scheelite WCaO₄, at 12 GPa
functional: r2SCANh
theoretical band-gap energy: 5.35 eV

MoPAs (#36), (001)-plane biaxial strain: -0.75%
functional: HSE06
electronic density of states near the Fermi level (within about 0.2 eV): 0.105 states/eV per atom
total energy per atom referenced to zero strain: 2.007 meV per atom
mean in-plane stress (negative in compression): -2.845 GPa

BiHgCsF₆ (#149)
functional: r²SCAN
remark: doubtful: two programs disagree under PBEsol
c-axis length: 6.140 angstrom

Au5Si (P-62m)
functional: r2SCAN+D3(BJ)
remark: doubtful: it includes the strain energy of another functional's geometry
heat of formation: 0.13 eV per atom

TaAlO₄ (#216)
functional: SCAN
theoretical band-gap energy: 5.46 eV

Sr₃AsBr₃ (#221)
functional: PBEsol
mean atomic volume: 33.8 A^3/atom

magnetite (Fe₃O₄), -3% [001] uniaxial strain
functional: PBEsol
remark: doubtful
mean atomic volume: 9.3 A^3/atom
observed: unstrained Fe3O4 (Fd-3m): volume 10.56 Å³/atom (diffraction)

AuMoNb₂ (#225)
functional: MACE-MPA-0 (machine-learned potential)
remark: doubtful: the cell is unstable against strain in DFT
elastic stiffness coefficient c11: 163.6 GPa
elastic stiffness coefficient c12: 192.6 GPa
elastic stiffness coefficient c44: 36.48 GPa